crystal & space group & system & experimental value & functional & remark & result \\
\hline
Cd$_2$Sn$_2$BiAs$_3$ & #5 & - & - & r2SCAN & - & heat of formation -0.12 eV atom⁻¹ \\
W2RhC & P63/mmc & - & - & r2SCAN+SOC & - & density of electronic states g(E) within roughly 0.2 eV on either side of the Fermi level 0.546 states/eV per atom \\
LiGaSSe & #24 & under biaxial strain of -3% in the (010) plane & - & r2SCAN & - & E$_{strain}$ 8.780 meV/atom; mean in-plane normal stress in the tension-positive convention -2.257 GPa \\
GeSi$_3$ & #156 & at a pressure of 2 GPa & Si0.75Ge0.25 (diamond-type random alloy, Fd-3m): highest zone-centre phonon = 502 cm⁻¹ (film, 300 K, Raman scattering) & r2SCAN & without LO-TO splitting & top zone-centre optical mode 510 cm-1 \\
Ba$_2$C$_3$ & #58 & - & - & PBEsol & doubtful & static dielectric constant ε$_0$ 14.3 \\
ZrMnAu$_4$ & #12 & - & - & SevenNet-l3i5 (machine-learned potential) & - & bulk elastic modulus 124 GPa \\
ZnSb2Te & R3m & - & - & rev-vdW-DF2 & - & lowest zone-center optical phonon frequency (negative if imaginary) 34.70 cm-1 \\
BaSrScNbO6 & Cm & +0.5% biaxial strain in the (001) plane & - & PBEsol & - & mean atomic volume 13.4 Å³ per atom \\
Cs$_2$NaLuBr$_6$ & #225 & keeping the Cs$_2$NaLuCl$_6$ lattice & - & PBEsol & - & theoretical minimum direct band gap 4.264 eV \\
RhCu$_2$Ga & #123 & - & - & LDA & - & density of electronic states g(E) within roughly 0.2 eV on either side of the Fermi level 0.219 states/eV per atom; mean Fermi speed 6.834 10⁵ m/s \\
V$_6$AlSn & #200 & - & - & MACE-MPA-0 (machine-learned potential) & - & heat of formation -0.10 eV atom⁻¹ \\
ZrTi$_2$TaN$_4$ & #160 & - & - & r2SCAN & - & calculated density 8.457 g/cc; mean nearest-neighbour (NN) spacing 2.164 Å; length of lattice vector a 3.082 Å; lattice parameter c 30.36 Å; mean bond length between the Ta site and its 6 nearest neighbours 2.183 Å \\